Computed values

| compound | space group | system | theory | remark | result | experiment |
|---|---|---|---|---|---|---|
| BaAl2HfO6 | No. 44 | - | HSE06@PBE | - | theoretical lowest direct bandgap 5.711 eV | - |
| RuFeSi4 | No. 123 | - | AM05 | - | formation energy -0.39 eV atom⁻¹ | - |
| PbSrHf2O6 | No. 123 | - | PBEsol | - | formation energy -2.95 eV atom⁻¹ | - |
| Y2AgGa | No. 123 | - | PBEsol | - | formation energy -0.50 eV atom⁻¹ | - |
| CdWMoO6 | - | freestanding sheet | LDA | - | DOS near EF (about ±0.2 eV) 0.411 states/eV per atom | - |
| MgCdZn2S4 | No. 156 | - | PET-OMAD-S (machine-learned potential) | - | Hill-averaged shear modulus GH 23.17 GPa; Hill Young's modulus EH 62.15 GPa; elastic stiffness constant C11 96.06 GPa; elastic stiffness constant C12 51.14 GPa; elastic stiffness constant C13 44.33 GPa; elastic stiffness constant C33 116.0 GPa | - |
| InAl2AsBi2 | Cm | - | HSE06 | - | theoretical energy band gap 0.00 eV | - |
| YInAlN3 | No. 156 | - | PBE | - | formation energy -0.70 eV atom⁻¹ | - |
| KLaH2 | P-3m1 | - | r²SCAN | doubtful | DOS near EF (about ±0.2 eV) 0.202 states/eV per atom | - |
| ferroelectric orthorhombic ZrO2 | - | - | r2SCAN0 | - | theoretical energy band gap 6.59 eV | ZrO2 (phase not stated): band gap 5.7 eV (approximate) |
| AuCu9Ga2 | No. 156 | biaxially strained by +1.6% in the (0001) plane, cell otherwise fixed | PBE | - | average nearest-neighbor distance 2.607 Å; shortest Au–X distance (X in the first shell) 2.773 Å; first-shell Au bond distance (max.) 2.806 Å | - |
| SiGe | No. 166 | - | GW (G₀W₀@PBE) | - | theoretical lowest direct bandgap 1.391 eV | - |
| LiBeP | P4/nmm | on the lattice of LiBeAs | PBE | - | bulk modulus 40 GPa | - |
| Ti4PtZn | No. 12 | - | LDA | - | DOS near EF (about ±0.2 eV) 0.872 states/eV per atom | - |
| GaAlO3 | No. 148 | - | PBE | - | formation energy -2.37 eV atom⁻¹ | - |
| TiWZrC2 | R3m | - | r²SCAN | - | DOS near EF (about ±0.2 eV) 0.296 states/eV per atom | - |
| HgSiN2 | No. 160 | - | rVV10 | - | theoretical energy band gap 0.00 eV | - |
| GeSb2Se2Te2 | - | sheet, -1.5% uniaxial strain along a shortest lattice vector | rVV10 | - | energy difference ΔE with respect to the unstrained lattice 1.216 meV per atom; uniaxial stress (tension positive) -1.204 N/m | - |
| BiAs | No. 186 | - | PBE | - | ΔE relative to R3m 124.2 meV per atom | - |
| ScGaN2 | No. 123 | - | HSE06 | - | theoretical energy band gap 0.44 eV | - |
| antifluorite Li2O | - | (001) in-plane biaxial strain of +1.2% | PBE | - | atomic volume 8.4 Å³/atom | unstrained Li2O (Fm-3m): volume 8.18 Å³/atom (diffraction) |
| BaSnO2 | No. 99 | (001) in-plane biaxial strain of -1.5% | PET-OMAD-S (machine-learned potential) | - | atomic volume 17.7 Å³/atom | - |
| Sr3HfZr2O9 | P4/mmm | - | PBE | doubtful | harmonic mean of the directional hole effective masses 1.276 mₑ | - |
| Co2NiPtGe2Si2 | Pmm2 | - | PBEsol | - | theoretical energy band gap 0.00 eV | - |
| C | - | freestanding sheet, strained +3.2% along both in-plane axes | GFN1-xTB (tight binding) | - | energy difference ΔE with respect to the unstrained lattice 73.50 meV per atom; average in-plane stress (tensile positive) 13.04 N/m | - |
| MnPd3 | Pm-3m | on the lattice of MnNi3 | PBE | - | average nearest-neighbor distance 2.521 Å; mean distance between the palladium site and the 12 closest atoms 2.521 Å | - |
| Al6P2As3Sb | No. 8 | - | r²SCAN | - | lowest optical phonon frequency at Γ (imaginary shown as negative) 79.52 cm⁻¹ | - |
| orthorhombic SiS2 | - | (001) in-plane biaxial strain of +2.4% | PBE+D2 | - | harmonic mean of the directional hole effective masses 1.714 mₑ | - |
| 2H-ScCuO2 | No. 194 | (0001) in-plane biaxial strain of +0.8% | rigid-ion Morse (force field) | - | energy difference ΔE with respect to the unstrained lattice 1.343 meV per atom; mean in-plane stress σ∥ (positive = tensile) 2.082 GPa | - |
| Ag2Se | No. 224 | - | LDA | - | harmonic mean of the directional hole effective masses 0.631 mₑ; elastic stiffness constant C11 50.30 GPa; elastic stiffness constant C12 51.99 GPa; elastic stiffness constant C44 -3.40 GPa | Ag2Se (P212121): hole mass 0.54 m_e |
| AlB7N8 | Cmm2 | - | PBE0@PBE | - | theoretical energy band gap 6.07 eV | - |
| GaAl4As5 | Imm2 | - | r2SCAN+D3(BJ) | doubtful | conduction-band effective mass 0.33 mₑ | - |